{"compound": "TaTi4W5", "space_group": "P4/mmm", "method": "TM", "V/N [Å³/atom]": 16.0}
{"compound": "VTe", "space_group": "Cmcm", "system": "-1% biaxial strain in the (001) plane", "method": "MACE-MPA-0+D3(BJ) (machine-learned potential)", "V/N [Å³/atom]": 20.2, "measured": "unstrained VTe (P63/mmc): volume 20.61 Å³/atom (diffraction)"}
{"compound": "Sb2O2Se", "space_group": "Immm", "system": "at 1 GPa", "method": "DFT (r2SCAN)", "V/N [Å³/atom]": 20.5}
{"compound": "NiCuCl6", "space_group": "R-3", "method": "optB88-vdW", "V/N [Å³/atom]": 19.8}